DFT results

crystal	symmetry	system	functional	remark	result	measured
orthorhombic AuIn$_{5}$	Cmmm	-	DFT-r2SCAN	-	energy of formation -0.02 eV per atom	-
K2HfTaO6	P4/mmm	-	DFT-r2SCAN	-	density of states within about 0.2 eV of the Fermi level 0.532 states/eV per atom; shear modulus (Hill average) 104.5 GPa; Young's modulus (Hill average) 262.2 GPa; elastic constant C11 306.9 GPa; elastic constant C12 150.7 GPa; elastic constant C13 72.44 GPa	-
wurtzite-derived beta-copper gallium oxide	-	under uniaxial strain of -2.4% in the [001] direction	mBJ	-	median energy of the optical transitions 6.306 eV	-
Rb2PbCl4	C2/m	-	DFT-HSE06	doubtful: it relaxed to a cell whose proportions differ from the given one's by over 8%	energy of formation -1.70 eV per atom	-
triclinic C$_{14}$H$_{12}$O$_{8}$S$_{4}$	P$\bar{1}$	-1% equibiaxial strain in (001)	rVV10	-	volume 10.9 Å³ per atom	unstrained C14H12O8S4 (P-1): volume = 11.43 Å³/atom (100 K, diffraction)
monoclinic WPt$_{2}$Se$_{3}$Te$_{3}$	Cm	at 4 GPa	DFT-HSE06	-	density of states within about 0.2 eV of the Fermi level 0.496 states/eV per atom	-
monoclinic RhCoRu$_{2}$Ni$_{2}$	Cm	at 16 GPa	DFT (LDA)	-	density of states within about 0.4 eV of the Fermi level 1.420 states/eV per atom; spin polarisation near the Fermi level -4.43 %; largest spin moment on one atom 0.862 μB	-
tetragonal BaTa$_{4}$C$_{6}$	P4/mmm	using the BaTa$_{4}$O$_{6}$ cell parameters	DFT-HSE06	-	density of states within about 0.4 eV of the Fermi level 0.365 states/eV per atom	-
rhombohedral Ag$_{2}$TeI$_{6}$	R$\bar{3}$	-	r²SCAN+D3(BJ)	-	elastic constant C13 9.44 GPa; elastic constant C33 21.01 GPa; elastic constant C44 5.99 GPa; Poisson's ratio (Hill average) 0.299	-
tetragonal ordered Sr$_{0.5}$Ca$_{0.5}$SnO$_{3}$	P4/mmm	-	DFT-PBEsol	doubtful	hole mass (harmonic mean over directions) 0.997 m_e	-
monoclinic ordered Hf$_{0.5}$Zr$_{0.5}$SnS$_{4}$	C2/m	-	DFT-r2SCAN	-	hole mass (harmonic mean over directions) 0.734 m_e	-
Ir7Hg	Fm-3m	-	MS2	-	volume 14.6 Å³ per atom	-
hexagonal ZrCo$_{6}$P$_{4}$	P$\bar{6}$m2	-1.2% equibiaxial strain in (10$\bar{1}$0)	DFT-PBEsol	-	volume 11.0 Å³ per atom	-
rhombohedral Mo$_{3}$Ir$_{2}$Cu$_{3}$	R32	-	DFT-PBEsol	-	density of states within about 0.2 eV of the Fermi level 0.705 states/eV per atom	-
SnSi2O6	C222	C222 order with 67% unlike pairs	DFT-r2SCAN	-	lattice constant a 5.188 Å; lattice constant b 9.555 Å; lattice constant c 5.870 Å; density 3.091 g/cm³; mean distance to the nearest neighbour 1.646 Å	-
Y3RuPb3Ge2	P-62m	on the lattice of Y3RuGa3Ge2	v2-sregTM	doubtful	density of states within about 0.2 eV of the Fermi level 0.437 states/eV per atom	-
cubic MnCu$_{4}$In	F$\bar{4}$3m	parallel spin configuration	DFT-r2SCAN	-	density of states within about 0.4 eV of the Fermi level 0.315 states/eV per atom; spin polarisation near the Fermi level 16.94 %; largest spin moment on one atom 4.018 μB	MnCu4In (P63mc): ordered moment = 4.5 μB (for Mn, at 22 K, by neutron diffraction)
trigonal ordered InP$_{0.5}$Sb$_{0.5}$	P3m1	-	DFT-PBEsol	-	bulk modulus 51 GPa	-
rhombohedral V$_{2}$MoSi$_{5}$C$_{8}$	R3m	-	PET-OMAD-S (machine-learned potential)	-	shear modulus (Hill average) 99.21 GPa; Young's modulus (Hill average) 257.0 GPa; elastic constant C11 368.5 GPa; elastic constant C12 127.3 GPa; elastic constant C13 116.2 GPa; elastic constant C33 428.8 GPa	-
Fe5B2Si	I4/mcm	-	DFT-r2SCAN	-	density of states within about 0.4 eV of the Fermi level 0.559 states/eV per atom; spin polarisation near the Fermi level -39.23 %; largest spin moment on one atom 2.492 μB	-
triclinic ordered Ba$_{0.5}$Sr$_{0.5}$AgO$_{4}$	P1	-	DFT-r2SCAN	-	energy of formation -1.08 eV per atom	-
rhombohedral BeHg$_{3}$S$_{2}$Te$_{2}$	R3m	using the BeCd$_{3}$S$_{2}$Te$_{2}$ cell parameters	DFT-PBEsol	-	mean distance to the nearest neighbour 2.428 Å; mean distance from the Hg site to its 4 nearest neighbours 2.638 Å	-
trigonal Sn$_{5}$SiGe$_{6}$	P3m1	-1% equibiaxial strain in (0001)	DFT-PBEsol	-	volume 26.9 Å³ per atom	-
A15 Cr3Rh	Pm-3n	-	r²SCAN+SOC	-	volume 12.1 Å³ per atom	-
cubic ScGaBr$_{6}$	Fm$\bar{3}$m	-	DFT-r2SCAN	-	energy of formation -1.28 eV per atom	-
tetragonal BeCN$_{2}$	I$\bar{4}$2d	+0.75% equibiaxial strain in (001)	GLLB-SC	doubtful: the differences between the cells may be largely numerical noise or rounding	hole mass (harmonic mean over directions) 1.713 m_e	-
orthorhombic CaInBr$_{3}$	Pnma	-	HSE06@PBE	-	calculated smallest direct gap 3.593 eV	-
BaSrIn2Al2Te8	P422	-	DFT-PBEsol	-	elastic constant C33 57.31 GPa; elastic constant C44 12.61 GPa; Poisson's ratio (Hill average) 0.261; longitudinal speed of sound in a polycrystal 2.856 km/s; transverse speed of sound in a polycrystal 1.625 km/s; elastic Debye temperature 164.7 K	-
orthorhombic Ti$_{4}$CdAg	Pmmn	-	MACE-MPA-0 (machine-learned potential)	-	shear modulus (Hill average) 33.13 GPa; Young's modulus (Hill average) 89.60 GPa; Poisson's ratio (Hill average) 0.352; longitudinal speed of sound in a polycrystal 4.764 km/s; transverse speed of sound in a polycrystal 2.275 km/s; elastic Debye temperature 291.7 K	-
orthorhombic Ag$_{5}$Pd$_{5}$Sn$_{2}$	Pmm2	Pmm2 atomic arrangement with 58% mixed pairs	DFT-PBEsol	-	density of states within about 0.4 eV of the Fermi level 0.356 states/eV per atom; energy relative to the Pmmm order with 67% unlike pairs 0.011 meV/atom	-
K2BaTa2O7	I4/mmm	-	DFT-r2SCAN	-	calculated band gap 2.58 eV	-
InSbSe2	P4/mmm	-	PET-OMat-S (machine-learned potential)	-	volume 26.7 Å³ per atom	-